DFT results

Formula	Symmetry	System	Theory	Result	lab value
α-MnTe	P63/mmc	spins ferromagnetic	r2SCAN meta-GGA	net magnetization 2.23 Bohr magnetons per atom	-
FeCl$_{3}$	Pm$\bar{3}$m	under 8 GPa	SevenNet-0 (machine-learned potential)	atomic volume 20.4 A^3/atom	FeCl3 (R-3) at ambient pressure: volume 23.12 Å³/atom (diffraction)